At the MACE-MPA-0+D3(BJ) (machine-learned potential) level, InScO3 (space group P3m1) shows a polycrystalline shear modulus in the Voigt-Reuss-Hill approximation of 31.09 GPa, a polycrystalline Young's modulus (Hill) of 81.72 GPa, a C11 of 225.0 GPa, a C12 of 106.8 GPa, a C13 of 48.36 GPa and a C33 of 46.43 GPa.

At the PET-OMAD-S (machine-learned potential) level, CdTiAs2 (space group R3m) shows a polycrystalline shear modulus in the Voigt-Reuss-Hill approximation of 12.24 GPa, a polycrystalline Young's modulus (Hill) of 32.82 GPa, a C11 of 82.13 GPa, a C12 of 61.78 GPa, a C13 of -0.03 GPa and a C33 of 53.53 GPa.

At the PET-OMat-S (machine-learned potential) level, Mn<sub>2</sub>STe (space group Cm, monoclinic) shows a polycrystalline shear modulus in the Voigt-Reuss-Hill approximation of 10.77 GPa, a polycrystalline Young's modulus (Hill) of 29.41 GPa, a Poisson's ratio from the Hill-averaged bulk and shear moduli of 0.366, a v<sub>L</sub> (polycrystal) of 3.484 km/s, a polycrystalline transverse sound velocity of 1.604 km/s and an elastic Debye temperature θ<sub>D</sub> of 179.9 K.

According to SevenNet-0 (machine-learned potential), BaCaSn<sub>2</sub>O<sub>6</sub> (space group P4/mmm, tetragonal) has a polycrystalline shear modulus in the Voigt-Reuss-Hill approximation of 72.74 GPa, a polycrystalline Young's modulus (Hill) of 185.6 GPa, a C11 of 251.4 GPa, a C12 of 85.61 GPa, a C13 of 76.85 GPa and a C33 of 257.4 GPa.

At the DFT-PBE level, CaMgNH (space group I4<sub>1</sub>md, tetragonal) shows a polycrystalline shear modulus in the Voigt-Reuss-Hill approximation of 54.63 GPa, a polycrystalline Young's modulus (Hill) of 129.2 GPa, a C11 of 162.2 GPa, a C12 of 39.39 GPa and a C13 of 32.93 GPa.

According to PET-OMat-S (machine-learned potential), PdPt<sub>3</sub> (space group Pmmm, orthorhombic) has a polycrystalline shear modulus in the Voigt-Reuss-Hill approximation of 39.79 GPa, a polycrystalline Young's modulus (Hill) of 112.7 GPa, a Poisson's ratio from the Hill-averaged bulk and shear moduli of 0.416, a v<sub>L</sub> (polycrystal) of 3.870 km/s, a polycrystalline transverse sound velocity of 1.466 km/s and an elastic Debye temperature θ<sub>D</sub> of 198.6 K.

At the DFT (r2SCAN) level, SiSn (space group P3m1) shows a polycrystalline shear modulus in the Voigt-Reuss-Hill approximation of 42.01 GPa, a polycrystalline Young's modulus (Hill) of 103.2 GPa, a C11 of 126.2 GPa, a C12 of 35.97 GPa and a C13 of 27.55 GPa.

At the MACE-MPA-0 (machine-learned potential) level, rock-salt ZrN (space group Fm-3m) shows a polycrystalline shear modulus in the Voigt-Reuss-Hill approximation of 127.1 GPa, a polycrystalline Young's modulus (Hill) of 326.0 GPa, a C11 of 482.6 GPa, a C12 of 133.6 GPa, a C44 of 102.6 GPa and a Poisson's ratio from the Hill-averaged bulk and shear moduli of 0.283. As measured, it has a shear modulus of 153 GPa (rock salt, average shear modulus), a Young's modulus of 510 GPa (fcc), a C11 of 471 GPa (295 K, neutron scattering), a C12 of 88 GPa (rock salt), a C44 of 138 GPa (rock salt) and a Poisson's ratio of 0.25.

At the MACE-MPA-0+D3(BJ) (machine-learned potential) level, Hf<sub>3</sub>SiO<sub>8</sub> (space group P-43m, cubic) (at the lattice parameters of Hf<sub>3</sub>TiO<sub>8</sub>) shows a polycrystalline shear modulus in the Voigt-Reuss-Hill approximation of 85.86 GPa, a polycrystalline Young's modulus (Hill) of 228.1 GPa, a C11 of 376.2 GPa, a C12 of 144.6 GPa, a C44 of 70.17 GPa and a Poisson's ratio from the Hill-averaged bulk and shear moduli of 0.329.

According to MACE-MPA-0+D3(BJ) (machine-learned potential), LaLuS3 (space group P21/m) has a polycrystalline shear modulus in the Voigt-Reuss-Hill approximation of 25.04 GPa, a polycrystalline Young's modulus (Hill) of 65.30 GPa, a Poisson's ratio from the Hill-averaged bulk and shear moduli of 0.304, a v<sub>L</sub> (polycrystal) of 4.010 km/s, a polycrystalline transverse sound velocity of 2.129 km/s and an elastic Debye temperature θ<sub>D</sub> of 243.4 K.

At the PET-OMat-S (machine-learned potential) level, ferrite (elemental iron) shows a polycrystalline shear modulus in the Voigt-Reuss-Hill approximation of 81.40 GPa, a polycrystalline Young's modulus (Hill) of 199.9 GPa, a C11 of 203.6 GPa, a C12 of 81.94 GPa, a C44 of 98.91 GPa and a Poisson's ratio from the Hill-averaged bulk and shear moduli of 0.228. As measured, it has a shear modulus of 81.6 GPa (293 K), a Young's modulus of 210 GPa (α, 293 K), a C11 of 231.4 GPa (α, single crystal), a C12 of 140 GPa (α, 298 K), a C44 of 116 GPa (bcc, 250 K) and a Poisson's ratio of 0.293 (293 K).

At the SevenNet-l3i5 (machine-learned potential) level, Rb3Ta2NbO9 (space group P-3m1) shows a polycrystalline shear modulus in the Voigt-Reuss-Hill approximation of 112.8 GPa, a polycrystalline Young's modulus (Hill) of 279.7 GPa, a C11 of 322.0 GPa, a C12 of 97.62 GPa, a C13 of 117.1 GPa and a C33 of 302.5 GPa.

At the DFT (r2SCAN) level, Y<sub>3</sub>GaP<sub>4</sub> (space group Pm-3m, cubic) shows a polycrystalline shear modulus in the Voigt-Reuss-Hill approximation of 47.26 GPa, a polycrystalline Young's modulus (Hill) of 119.7 GPa, a C11 of 186.7 GPa, a C12 of 34.94 GPa, a C44 of 34.09 GPa and a Poisson's ratio from the Hill-averaged bulk and shear moduli of 0.267.

At the EAM (force field) level, PdNi (space group Fd-3m, cubic) shows a polycrystalline shear modulus in the Voigt-Reuss-Hill approximation of 48.87 GPa, a polycrystalline Young's modulus (Hill) of 132.7 GPa, a maximum phonon frequency at Γ (simulation cell) of 267.3 cm⁻¹, a ΔE vs. R-3m order of 1.403 meV per atom, a Poisson's ratio from the Hill-averaged bulk and shear moduli of 0.358 and a v<sub>L</sub> (polycrystal) of 4.610 km/s.

At the DFT (r2SCAN) level, hafnium oxysulfide (space group P2<sub>1</sub>3, cubic) shows a polycrystalline shear modulus in the Voigt-Reuss-Hill approximation of 64.88 GPa, a polycrystalline Young's modulus (Hill) of 170.3 GPa, a C11 of 235.9 GPa, a C12 of 109.0 GPa and a C44 of 65.85 GPa.

According to PET-MAD-S 1.6+D3(BJ) (machine-learned potential), CsHgSb (space group P6<sub>3</sub>/mmc, hexagonal) has a polycrystalline shear modulus in the Voigt-Reuss-Hill approximation of 15.19 GPa, a polycrystalline Young's modulus (Hill) of 37.30 GPa, a C11 of 60.55 GPa, a C12 of 22.44 GPa, a C13 of 7.08 GPa and a C33 of 29.90 GPa.